First-principles data

With DFT (PBE), we obtain for Cu2SiTe3 [Cc] a formation energy of -0.07 eV/atom.

Calculations on tetragonal Li2TiN2 [#137] with hybrid DFT (HSE06) yield a calculated least direct gap of 3.62 eV.

Calculations on hexagonal NaMnInS3 [#186] with DFT (r2SCAN) yield a calculated least direct gap of 1.84 eV.

Calculations on Li4SnS4 [I41/a] with DFT (r2SCAN) yield a volume of 19.3 Å³/atom.

Calculations on Cs2LiMnCl6 [P42/mnm] with DFT (PBE) yield a formation energy of -1.62 eV/atom.

With PBEsol+DMFT at 600 K with a fixed double counting, we obtain for rhombohedral Hg3FeSe4 [#160] (double counting: fixed, kelvin: 600) a magnetic ions' share of the states at the poorer edge of the gap by DMFT, taken as 0 if there is no gap or a wide band sets it of 0.0 %.

Calculations on orthorhombic zirconium monoarsenide [#62] with DFT (PBE) yield a volume of 19.4 Å³/atom. In the lab, ZrAs (P63/mmc) shows a volume of 20.16 Å³/atom (diffraction).

With DFT (r2SCAN), we obtain for tetragonal HfNi2Si3 [#139] a volume of 13.8 Å³/atom.

Calculations on monoclinic Cr2NbWO8 [#3] with hybrid DFT (HSE06) yield a calculated band gap of 0.00 eV.

Calculations on tetragonal SrRuZnP2 [#129] with DFT (r2SCAN) yield a volume of 19.4 Å³/atom.

With r2SCANh, we obtain for triclinic Cu8B24S13 [#1] a calculated least direct gap of 1.07 eV, a density of 3.53 g/cm³ and an energy above competing phases of 45 meV/atom.

With PBE0, we obtain for rhombohedral BaSr2WO6 [#146] a volume of 15.4 Å³/atom.